Computed values

Al2 Fe1 Rh3 (P4/mmm, tetragonal), +3% axial strain along [100] at fixed cross-section by PBEsol+SOC → magnetization M 0.69 μ_B/atom
Co3Al2Si (P4/mmm) by SevenNet-0 (machine-learned potential) → bulk modulus K 195 GPa
K2MgGeSe4 (I-42m), +3.6% biaxial strain in the (110) plane, other dimensions held by DFT (PBEsol) (remark: without LO-TO splitting) → maximum zone-center phonon frequency (no LO-TO splitting) 285 cm^-1
PbZn3Te4 (P-43m) by HISS+SOC → volume per atom 32.8 Å³ per atom
Cd1 O2 Sr1 (R-3m, rhombohedral) by PET-OMat-S (machine-learned potential) → bulk modulus K 104 GPa
Heusler ZrPd2In by PBEsol+DMFT → max. long-lived d moment (PM state) 0.024 μB, largest instantaneous d-shell moment m_inst 0.757 μB, quasiparticle mass enhancement factor m*/mb 1.015
Hf1 N1 W2 (Cmmm, orthorhombic) by DFT (r2SCAN) → near-Fermi-level density of states (DOS, window half-width ≈ 0.2 eV) 0.657 states/eV per atom, mean Fermi velocity ⟨vF⟩ 3.633 10⁵ m/s, isotropically averaged Drude plasma energy 4.807 eV, direction-averaged ρλ 10.47 10⁻¹⁶ Ω m²
Ba3 Be1 N2 O1 (P4/mmm, tetragonal) by SevenNet-0 (machine-learned potential) → volume per atom 21.4 Å³ per atom
Cu4 K2 Na2 Se1 Te3 (Cm, monoclinic) by PET-OMAD-S+D3(BJ) (machine-learned potential) → vt (polycrystal) 2.245 km s⁻¹, θD from the mean sound velocity 262.1 K
AgGaSnS4 (I-4) by DFT (PBEsol) → lowest optical-branch frequency at the BZ center (negative for an imaginary mode) 56.83 cm^-1, average high-frequency dielectric constant 7.312, long-wavelength refractive index n∞ averaged over polarisation directions 2.704
Ba1 Hg3 La2 (P4/mmm, tetragonal) by HSEsol → volume per atom 30.7 Å³ per atom
Au1 Ge2 In1 La1 (I-4m2, tetragonal), at the lattice parameters of LaAuAgGe2 by r²SCAN+D3(BJ)-ATM → near-Fermi-level density of states (DOS, window half-width ≈ 0.2 eV) 0.434 states/eV per atom
As2 B3 Sb1 (I-4m2, tetragonal), at 10 GPa by DFT (r2SCAN) → calculated minimum direct band gap 0.964 eV
Mg1 Sc2 (Cmcm, orthorhombic) by vdW-DF-cx → volume per atom 23.2 Å³ per atom
Ag2 Ga1 In1 Te4 (I-4, tetragonal), at 8 GPa by HSEsol → calculated minimum direct band gap 1.533 eV; vs observed: AgGa0.5In0.5Te2 (alloy, I-42d): band gap 1.14 eV (film, optical absorption)
K2 Na1 Nb1 Se4 (I-42m, tetragonal) by DFT (PBEsol) (remark: without LO-TO splitting) → maximum zone-center phonon frequency (no LO-TO splitting) 304 cm^-1